{"compound": "MoFeP", "space_group": "Pnma", "method": "DFT-r2SCAN", "cell volume per atom [A^3/atom]": 11.9}
{"compound": "Cd2Sn2Sb3N", "space_group": "C2", "method": "DFT-r2SCAN", "cell volume per atom [A^3/atom]": 28.8}
{"compound": "Zn₂SnS₄", "space_group": "I-4", "method": "DFT-r2SCAN", "cell volume per atom [A^3/atom]": 22.4}
{"compound": "ScAlO3 perovskite", "space_group": "Pnma", "method": "DFT-r2SCAN", "cell volume per atom [A^3/atom]": 9.3, "measured": "volume = 9.30 Å³/atom (293 K, diffraction)"}
{"compound": "La₈GeP₅", "space_group": "I-4", "method": "DFT-r2SCAN", "cell volume per atom [A^3/atom]": 26.8}
{"compound": "Nb2CP", "space_group": "P63/mmc", "method": "DFT-PBEsol", "cell volume per atom [A^3/atom]": 13.3}
{"compound": "NbFe4Au", "space_group": "F-43m", "method": "r2SCAN+rVV10", "cell volume per atom [A^3/atom]": 13.3}
{"compound": "NbRhSb", "space_group": "Pnma", "method": "r2SCAN+rVV10", "cell volume per atom [A^3/atom]": 17.6}
{"compound": "Bi₂Ti₂O₇ (bismuth pyrotitanate)", "space_group": "Fd-3m", "method": "DFT-r2SCAN", "cell volume per atom [A^3/atom]": 12.5}
{"compound": "Zn₄Se₃S", "space_group": "R3m", "method": "DFT-r2SCAN", "cell volume per atom [A^3/atom]": 21.9}
{"compound": "CuCdGaS₃", "space_group": "Cm", "method": "DFT-r2SCAN", "cell volume per atom [A^3/atom]": 20.7}
{"compound": "Mn3Co4Ga", "space_group": "I4/mmm", "method": "DFT-r2SCAN", "cell volume per atom [A^3/atom]": 11.4}
{"compound": "Ca₃SbI₃", "space_group": "I4₁32", "method": "r2SCAN+rVV10", "cell volume per atom [A^3/atom]": 36.3}
{"compound": "Pd₇AuAs₂", "space_group": "I4/mmm", "method": "DFT-r2SCAN", "cell volume per atom [A^3/atom]": 16.2}
{"compound": "perovskite calcium titanate", "space_group": "Pnma", "method": "DFT-r2SCAN", "cell volume per atom [A^3/atom]": 11.1, "measured": "volume = 11.18 Å³/atom (diffraction)"}
{"compound": "orthorhombic copper germanide", "method": "r2SCAN+rVV10", "cell volume per atom [A^3/atom]": 12.2}
{"compound": "Sc₂Ti₄O₉", "space_group": "P-3c1", "method": "DFT-r2SCAN", "cell volume per atom [A^3/atom]": 10.8}
{"compound": "Ni₂N (dinickel nitride)", "space_group": "P4/mmm", "method": "DFT-r2SCAN", "cell volume per atom [A^3/atom]": 9.3}
{"compound": "TaAl₂", "space_group": "I4₁/amd", "method": "DFT-r2SCAN", "cell volume per atom [A^3/atom]": 15.9}
{"compound": "Fe₃CoB₄", "space_group": "Pm", "method": "DFT-r2SCAN", "cell volume per atom [A^3/atom]": 8.0}
{"compound": "Y₄CoSe₃", "space_group": "P2/c", "method": "DFT-r2SCAN", "cell volume per atom [A^3/atom]": 24.2}
{"compound": "Nb4V2Si5", "space_group": "Ibam", "method": "DFT-r2SCAN", "cell volume per atom [A^3/atom]": 14.6}
{"compound": "MgWRh2", "space_group": "Fm-3m", "method": "DFT-r2SCAN", "cell volume per atom [A^3/atom]": 14.9}
{"compound": "MgZn₄Se₅", "space_group": "P3m1", "method": "DFT-r2SCAN", "cell volume per atom [A^3/atom]": 23.4}